LDA run on tetragonal Mn4PdPtNi4 (space group P4/m) finished: magnetic moment = 1.60 μ_B/atom
LDA run on tetragonal FeCo2Al3 (space group I4/mmm), I4/mmm ordering, 67% unlike pairs finished: ΔH_f = -0.61 eV atom⁻¹
WC run on trigonal CaMn2Bi2 (space group P-3m1) (remark: not the ground state) finished: density of states within about 0.2 eV of the Fermi energy = 0.948 states/eV per atom, spin polarization ratio near the Fermi energy = -56.35 %, maximum local spin moment = 4.285 μ_B; vs measured: ordered moment = 3.85 μB (trigonal CaAl2Si2-type, for Mn, neutron diffraction)
r2SCAN run on Hg2Cd2S2TeSe (space group P1) finished: ΔE relative to the R3m configuration = -8.108 meV atom⁻¹
PBEsol run on cubic TiV2Mn (space group Fm-3m), same cell size and shape as TiV2Mo finished: magnetic moment = 0.06 μ_B/atom
r²SCAN+D3(BJ) run on C5H3I2N (space group Fmm2) finished: G_VRH = 4.44 GPa, Hill Young's modulus E_H = 11.65 GPa, polycrystalline Poisson's ratio ν (Hill average) = 0.312
r2SCAN run on Al4N3P (space group Cm), on the lattice of Ga4N3P finished: theoretical energy gap = 0.61 eV
MS-PBEl run on monoclinic SnHf2SSe5 (space group Cm) (remark: doubtful: it includes the strain energy of another functional's geometry) finished: ΔH_f = -0.99 eV atom⁻¹
r2SCAN run on Cr3W6Ta2 (space group C2/m) finished: mean distance d_avg of the 14 nearest atoms from the Ta site = 2.903 Å
PBEsol run on tetragonal K2Tl3 (space group I4/mmm) (remark: doubtful) finished: density of states within about 0.2 eV of the Fermi energy = 0.300 states/eV per atom
PET-MAD-S 1.6 (machine-learned potential) run on tetragonal TaSiC2 (space group P-4m2) finished: ΔH_f = -0.01 eV atom⁻¹
MACE-MPA-0 (machine-learned potential) run on tetragonal CaCuO2 (space group P4/mmm), sheared by +3.6% between the [001] and [100] axes finished: strain energy E_s = 1.994 meV atom⁻¹, shearing stress (τ) = 1.465 GPa
PBEsol run on hexagonal Ti4GeC2P (space group P-6m2) finished: density of states within about 0.2 eV of the Fermi energy = 0.384 states/eV per atom
r2SCAN run on ZrGe (space group F-43m) finished: ΔH_f = 0.11 eV atom⁻¹
rev-vdW-DF2 run on trigonal W3S2Se2Te2 (space group P3m1), -2% isotropic strain within the (0001) plane finished: strain energy E_s = 12.60 meV atom⁻¹, mean in-plane stress σ_∥ (positive = tensile) = -4.709 GPa
r2SCAN run on trigonal PtAlNi (space group P3m1) finished: mean atomic volume = 13.3 Å³/atom